First-principles data

ordered Hf0.5Zr0.5O2 in #88
functional: GW (G₀W₀@PBEsol)
calculated band gap: 6.0 eV

Na3Sn in #139, (100) surface plane, 7.2 Å thin film
functional: PBEsol
calculated band gap: 0.0 eV

wurtzite AlAs, (10-10) surface plane, 10.4 Å thin film
functional: PBE+SOC
calculated band gap: 1.5 eV
expt.: bulk AlAs (sphalerite, F-43m): band gap 2.23 eV (298 K)

ordered Sr0.5Ca0.5RuO3 in #121
functional: HSE06
calculated band gap: 0.0 eV

ordered MoS1.5Se0.5 in #31
functional: GLLB-SC
calculated band gap: 1.2 eV
expt.: MoS1.5Se0.5 (alloy, P63/mmc): optical gap 1.79 eV (1 layer, photoluminescence)

wurtzite CdTe in P63mc, (11-20) surface, 13.8 Å film
functional: optB88-vdW
calculated band gap: 1.3 eV
expt.: CdTe (P63mc): band gap 1.47 eV (film, UV-Vis absorption)

tetragonal ZrO2, (100) surface plane, 3.6 Å thin film
functional: PBE0@PBE
calculated band gap: 6.2 eV
expt.: bulk ZrO2 (tetragonal, P42/nmc): band gap 5.8 eV

HInO2 in #31, (100) surface plane, 10.0 Å thin film
functional: HSE06@PBE
calculated band gap: 3.0 eV
expt.: HInO2 (Pmn21): optical gap 3.7 eV (at an unstated temperature, by diffuse reflectance, on a powder)

ordered HfS1.5Se0.5 in #8, free-standing 2D crystal, 2L
functional: rVV10
calculated band gap: 0.9 eV

Ga2O3 in R-3
functional: HSE06@PBE
calculated band gap: 4.0 eV
expt.: Ga2O3 (phase not stated): band gap 4.6 eV (probably optical gap)

MgPt2Al in #4, (001) surface plane, 14.9 Å thin film
functional: r2SCAN+rVV10
calculated band gap: 0.0 eV

HfS3 in #11
functional: PBE+D3(BJ)
calculated band gap: 1.0 eV
expt.: optical gap 1.95 eV (ZrSe3 type, diffuse reflectance spectroscopy)